crystal; symmetry; case; theory; result; experiment
GaCoLa3S7; P63, #173; -; DFT-HSE06; "unit-cell parameter a 10.13 Å; lattice parameter c 6.162 Å"; a = 10.169, c = 6.008 Å (173 K, X-ray diffraction)
Ni4Zr3Si4; Immm, #71; Hf atom occupying a Zr lattice site (Hf_Zr) (12-fold site), 1/9 substitution; DFT-r2SCAN; "unit-cell parameter a 3.851 Å; unit-cell parameter b 6.367 Å; lattice parameter c 12.67 Å; average distance from the impurity site to the 12 nearest atoms 2.782 Å; change in cell volume per atom -0.249 %"; -
Cr3Si-type Mo3Si; -; -; DFT-r2SCAN; "unit-cell parameter a 4.885 Å; ρ 9.001 g/cm^3; avg. NN distance rNN 2.515 Å; average distance d_avg from Mo to the 14 nearest atoms 2.839 Å"; a = 4.89 Å (cubic), density 8.7 g/cm³ (A15)
InAg4Sc5; P4/mmm, #123; -; DFT-r2SCAN; "unit-cell parameter a 3.431 Å; lattice parameter c 17.37 Å"; -
AlInAs2; Amm2, #38; Sb atom occupying an As lattice site (Sb_As) (next to 1 As), 1/18 substitution; DFT-PBEsol; "unit-cell parameter a 15.69 Å; unit-cell parameter b 5.332 Å; lattice parameter c 5.968 Å; mean distance between the dopant and the closest atom 2.724 Å; change in cell volume per atom 1.497 %"; -
Al2Ni2PtCoMn2; P-4m2, #115; -; DFT-PBEsol; "unit-cell parameter a 3.875 Å; lattice parameter c 6.506 Å"; -
Nb5As4; I4/m, #87; Cr atom occupying a Nb lattice site (Cr_Nb) (12-fold site), 1/15 substitution; DFT-r2SCAN; "unit-cell parameter a 9.821 Å; lattice parameter c 3.474 Å; average distance from the impurity site to the 12 nearest atoms 2.815 Å; change in cell volume per atom -1.322 %"; -
PdCaO3; P6322, #182; -; DFT-r2SCAN; "unit-cell parameter a 5.436 Å; lattice parameter c 5.322 Å"; -
Al2O3; Pbcn, #60; Pb atom occupying an Al lattice site (Pb_Al), 1/16 substitution; DFT-r2SCAN; "unit-cell parameter a 7.123 Å; unit-cell parameter b 4.872 Å; lattice parameter c 5.027 Å; average distance from the impurity site to the 6 nearest atoms 2.242 Å; change in cell volume per atom 4.871 %"; -
Sn3Pt2; P63/mmc, #194; -; DFT-PBEsol; "unit-cell parameter a 4.355 Å; lattice parameter c 13.00 Å"; a = 4.334, c = 12.96 Å (hexagonal, X-ray diffraction)
AuPd3Mg4; R-3m, #166; -; DFT-r2SCAN; "unit-cell parameter a 4.501 Å; lattice parameter c 22.07 Å"; -
VTe2; P-3m1, #164; Mn atom occupying a vanadium lattice site (Mn_V), 1/9 substitution; rVV10; "unit-cell parameter a 3.758 Å; lattice parameter c 6.512 Å; average distance from the impurity site to the 6 nearest atoms 2.691 Å; change in cell volume per atom 0.021 %"; -